Computed values

We ran rVV10 on CrZrCN (space group R3m) (remark: not the ground state) and found that its volume per atom is 11 Å^3/atom.
When Ti4ZnInN2 (space group P-6m2) is calculated with r²SCAN, the volume per atom is 14 Å^3/atom.
When Y3GaO6 (space group R3) is calculated with PET-OMAD-S (machine-learned potential), the volume per atom is 13 Å^3/atom.
When Ba2Cu3AgO4 (space group C2/m) (external pressure of 1.5 GPa) is calculated with r²SCAN, the volume per atom is 17 Å^3/atom.
When RhPdO2 (space group R-3m) (-1% axial strain in the [11-20] direction) is calculated with GGA-PBEsol, the volume per atom is 12 Å^3/atom.
Experiment gives Ba2PdO3 (Immm) a volume of 17.39 Å³/atom (diffraction). We ran PET-MAD-S 1.6 (machine-learned potential) on Ba2PdO3 (space group Immm) and found that its volume per atom is 17 Å^3/atom.
When AcCuF6 (space group C2/m) is calculated with HISS, the volume per atom is 13 Å^3/atom.
Experiment gives SbSBr (Pnma) at ambient pressure a volume of 26.01 Å³/atom (diffraction). When SbSBr (space group C2/m) (at 4 GPa) is calculated with rVV10, the volume per atom is 25 Å^3/atom.
When ZrPd2Au (space group I4/mmm) (at 10 GPa) is calculated with EAM (force field), the volume per atom is 17 Å^3/atom.
When ScBiS2 (space group C2/c) (-1.6% axial strain in the [010] direction) is calculated with GGA-PBEsol, the volume per atom is 24 Å^3/atom.
When Ag2AsS3 (space group Imm2) ((100) biaxial strain, ε = -4.5%) is calculated with GGA-PBEsol, the volume per atom is 20 Å^3/atom.
When PdNiGe (space group P4/nmm) (+0.5% axial strain in the [001] direction) is calculated with rMS-RPBEl, the volume per atom is 13 Å^3/atom.
When Zn3SSe2 (space group I-4m2) is calculated with PBEsol+D3(BJ), the volume per atom is 21 Å^3/atom.
When Ti3Ru (space group Cmcm) is calculated with BEEF-vdW, the volume per atom is 16 Å^3/atom.
When In5GaAs3PSb2 (space group P1) ((010) biaxial strain, ε = -1.2%) is calculated with r2SCAN+D3(BJ)-ATM, the volume per atom is 28 Å^3/atom.
When LaRu2BGe2 (space group P4/mmm) is calculated with r²SCAN, the volume per atom is 16 Å^3/atom.
When SrLaPd6Au4 (space group Immm) is calculated with r²SCAN, the volume per atom is 20 Å^3/atom.
When NiO (Fm-3m) is measured, the volume is 9.12 Å³/atom (diffraction). When NiO (nickel oxide) (space group R-3m) is calculated with SevenNet-l3i5 (machine-learned potential), the volume per atom is 9 Å^3/atom.
When PdPbF6 (space group R-3) is calculated with HSE (remark: doubtful: it relaxed to a cell whose proportions differ from the given one's by over 8%), the volume per atom is 18 Å^3/atom.
We ran r2SCAN+D3(BJ) on Ga3Al2N4P (space group R3m) ((10-10) biaxial strain, ε = +1%) and found that its volume per atom is 13 Å^3/atom.
We ran LDA on MgCd2AsClI2 (space group Pm) and found that its volume per atom is 32 Å^3/atom.
Experiment gives GaP (F-43m) at ambient pressure a volume of 20.24 Å³/atom (diffraction). When hexagonal gallium phosphide (external pressure of 2 GPa) is calculated with r2SCAN+D4, the volume per atom is 20 Å^3/atom.
When Ti3V3MoW2Co3 (space group Imm2) is calculated with r²SCAN, the volume per atom is 14 Å^3/atom.
When NiV (space group Pm-3m) is calculated with PET-OMat-S (machine-learned potential), the volume per atom is 12 Å^3/atom.
We ran r2SCAN-L on AgAu2In (space group P4/mmm) and found that its volume per atom is 19 Å^3/atom.
When Ta2SbAsO10 (space group P-4) is calculated with r2SCAN+D3(BJ)-ATM, the volume per atom is 13 Å^3/atom.
When Ti2WSi6 (space group C222) is calculated with SCAN+rVV10, the volume per atom is 14 Å^3/atom.
We ran vdW-DF3-opt2 on KrCl2 (krypton dichloride) (space group P4_2/mnm) and found that its volume per atom is 41 Å^3/atom.
When ZrWPtS6 (space group P3m1) is calculated with r2SCAN+rVV10, the volume per atom is 20 Å^3/atom.
We ran BEEF-vdW on Ag4Ti2SeSTe4 (space group Cm) and found that its volume per atom is 30 Å^3/atom.
We ran GGA-PBEsol on IrGaO4 (space group I41md) and found that its volume per atom is 10 Å^3/atom.
Experiment gives ScF3 (Pm-3m) a volume of 16.15 Å³/atom (300 K, diffraction). We ran r2SCAN+D3(BJ) on cubic scandium fluoride and found that its volume per atom is 16 Å^3/atom.